Computed values

HfTa₂Nb₂C₅ (space group R3m) was studied in SCAN, where its average DOS within approximately ±0.2 eV of the Fermi level equals 0.272 states/eV per atom. Au2Ge2Se5 (space group P-3m1) was studied in r2SCAN (remark: doubtful: it includes the strain energy of another functional's geometry), where its formation energy per atom equals 0.0 eV/atom. RbH (space group Fm-3m) (on the lattice of CsH) was studied in r2SCAN, where its incompressibility equals 6 GPa. In experiments on RbH (Fm-3m), the bulk modulus is 10 GPa (powder, high-pressure X-ray diffraction). Within MACE-MPA-0 (machine-learned potential), InAl₃O₆ (space group R-3) (R-3 ordering, 50% unlike pairs) is found to have a formation energy per atom of -2.7 eV/atom. Mg₅S₄Se (space group R3m) was studied in PET-OMat-S (machine-learned potential), where its formation energy per atom equals -1.4 eV/atom. In₈SeSTe₆ (space group Cmm2) was studied in PET-MAD-S 1.6 (machine-learned potential), where its average volume per atom equals 32 Å3/atom. Within PET-OMat-S (machine-learned potential), B2 WMo is found to have a formation energy per atom of 0.0 eV/atom. YMnS3 (space group P63/mmc) was studied in PBE (remark: doubtful), where its average DOS within approximately ±0.2 eV of the Fermi level equals 0.154 states/eV per atom, its spin polarization near the Fermi level equals 81.23 % and its highest spin moment of any atom equals 3.518 μ_B. Within RPBE, CSi₂O₆ (space group C222) is found to have an effective mass of electrons of 0.63 m_e. Sc₄C₃ (space group R-3m) was studied in PET-OMat-S (machine-learned potential), where its average volume per atom equals 16 Å3/atom. TiMoN (space group R3m) was studied in PW91, where its average DOS within approximately ±0.2 eV of the Fermi level equals 0.570 states/eV per atom and its mean Fermi speed equals 3.620 10⁵ m/s. PbZrO₃ (PZO) (space group Amm2) (-2% [010] uniaxial strain) was studied in PBE, where its average volume per atom equals 15 Å3/atom. In the lab, unstrained PbZrO3 (Amm2) shows a volume of 14.36 Å³/atom (diffraction). Ga₂AlP₃ (space group Cm) was studied in PET-OMat-S (machine-learned potential), where its average volume per atom equals 21 Å3/atom. Within r2SCAN, Pd₃Te (space group Fm-3m) (remark: doubtful: it includes the strain energy of another functional's geometry) is found to have a formation energy per atom of -0.2 eV/atom. CsCl-type cesium bromide was studied in r2SCAN, where its average volume per atom equals 40 Å3/atom. Within PBE, a sheet of In2SeS (remark: without LO-TO splitting) is found to have an ω_max(Γ) of 261 cm-1. Hf₃Ru₃BiAsP (space group P-6) was studied in PBEsol, where its theoretical VBM–CBM gap equals 0.0 eV. Cd5SSe2Te2 (space group R3m) (-0.5% uniaxial strain along [0001]) was studied in SevenNet-0 (machine-learned potential), where its average volume per atom equals 32 Å3/atom. Within SCAN, Na₂CaOF₂ (space group P4/mmm) (biaxial ε∥ = -1%, (001) plane) is found to have a theoretical VBM–CBM gap of 2.5 eV. LuAlO₃ (LuAP) (space group P6₃/mmc) was studied in r2SCAN, where its effective mass of electrons equals 0.38 m_e. HfTiNb₂N₄ (space group P2/m) (biaxial ε∥ = -0.75%, (001) plane) was studied in PBE, where its theoretical VBM–CBM gap equals 0.0 eV. PbHgS2 (space group R3m) was studied in PBE+D3, where its effective mass of electrons equals 0.22 m_e. Within PET-OMat-S (machine-learned potential), Fe4STe3 (space group Pmm2) (+1% biaxial strain in the (100) plane) is found to have an energy relative to the unstrained structure of 0.365 meV per atom and an average in-plane stress (tensile positive) of 0.115 GPa. V3CrO8 (space group Cmmm) (+1% biaxial strain in the (001) plane) was studied in revPBE, where its net spin moment equals 0.4 μ_B/atom. Within r2SCAN, TaNbP₂ (space group Imm2) (Imm2 ordering, 17% unlike pairs) is found to have an average volume per atom of 16 Å3/atom. Co3PdSi4 (space group R3) (at 4 GPa) was studied in GFN1-xTB (tight binding), where its average volume per atom equals 12 Å3/atom. Within PBE+D3(BJ), Ca₂ZnN₂ (space group I4/mmm) is found to have a formation energy per atom of -0.8 eV/atom. Experiment gives Ca2ZnN2 (I4/mmm) a formation enthalpy of -379 kJ/mol (298 K, calorimetry). WCr₃O₈ (space group Pm) was studied in RPBE, where its net spin moment equals 0.6 μ_B/atom. HfZr₂TiSi₈ (space group Amm2) was studied in PET-OMAD-S (machine-learned potential), where its incompressibility equals 129 GPa. NaBiTi2O6 (space group P4mm) was studied in SevenNet-l3i5+D3(BJ) (machine-learned potential), where its formation energy per atom equals -2.5 eV/atom. Within LDA, TaHfN2 (space group P4/mmm) is found to have a crystallographic density Dx of 15.09 g/cm³, an average nearest-neighbor distance ⟨dNN⟩ of 2.199 Å, a lattice constant a of 3.114 Å, a cell length c of 4.398 Å and an avg. NN distance at the Hf site (6 neighbors) of 2.201 Å. PbSi₄CGe₄ (space group R3m) (under 3 GPa pressure) was studied in LDA, where its lattice constant a equals 3.440 Å, its cell length c equals 55.20 Å, its crystallographic density Dx equals 5.478 g/cm³, its average nearest-neighbor distance ⟨dNN⟩ equals 2.258 Å and its avg. NN distance at the Pb site (4 neighbors) equals 3.159 Å.